Computed values

We ran HSE06@PBE on a (001) film of HfO2 (about 10 Å thick, with Se for the outermost O) and found that its E$_{vac}$ − E$_{CBM}$ is 3.76 eV.
We ran PBE0@PBE on the (11$\bar{2}$0) facet of calcium carbodiimide (CaCN$_2$) [R$\bar{3}$m, rhombohedral] (3.7 Å film) and found that its E$_{vac}$ − E$_{CBM}$ is 1.23 eV.
We ran rev-vdW-DF2 on a sheet of α-GeSe [Pnma] (2 layers) and found that its E$_{vac}$ − E$_{CBM}$ is 3.73 eV. Measurements on GeSe (Pnma) find an electron affinity of 4.27 eV (ionisation energy less the band gap).
When Li2TaNbO6 [R3] is calculated with GW (G0W0 from PBE), the calculated VBM–CBM gap is 5.11 eV.
When Co$_2$AgCu$_4$ [C2/m, monoclinic] is calculated with r²SCAN, the magnetic moment per atom is 0.54 Bohr magnetons per atom.
When Pd$_6$Si$_2$Ge [P$\bar{6}$, hexagonal] is calculated with GGA-PBEsol, the density of electronic states g(E) within roughly 0.4 eV on either side of the Fermi level is 0.223 states/eV per atom and the E$_{mix}$ (ref. Pd$_2$Ge and Pd$_2$Si, both P$\bar{6}$2m) is -13.11 meV per atom.
We ran GGA-PBEsol on Zn$_5$S$_3$Se$_2$ [Cm, monoclinic] and found that its calculated widest band gap in the vicinity of the Fermi level is 1.411 eV and its calculated HOMO-LUMO gap is 1.411 eV.
When In$_3$Al$_2$GaP$_5$As [P1, triclinic] is calculated with GGA-PBE, the V/N is 23.9 Å3/atom.
When Co$_3$NiGe$_2$ [Pm, monoclinic] is calculated with SCAN, the magnetic moment per atom is 0.41 Bohr magnetons per atom.
We ran GGA-PBEsol on a Si-for-Ga substitution (site 2 of 5) in Ga$_5$AlN$_6$ [P3m1, trigonal] (20% Si) and found that its a is 3.167 Å, its cell length c is 15.35 Å, its average nearest-neighbor distance at the 4-coordinate dopant site is 1.863 Å and its relative change in mean atomic volume is -1.027 %.
We ran PBE+D3(BJ) on a sheet of SbTaSe4 [Cm] (1 layer) and found that its average nearest-neighbor distance ⟨d$_{NN}$⟩ is 2.628 Å, its vertical height h between the lowest and highest atoms is 3.414 Å, its a is 3.525 Å and its lattice parameter b is 6.648 Å.
When a neutral Se-on-Mo antisite (site 1 of 3) in WMo3Se8 [Pmm2] (24-atom cell, from the pure elements) is calculated with GGA-PBEsol (remark: doubtful: it includes the strain energy of another functional's geometry), the defect formation enthalpy ΔH$_f$ is 4.99 eV.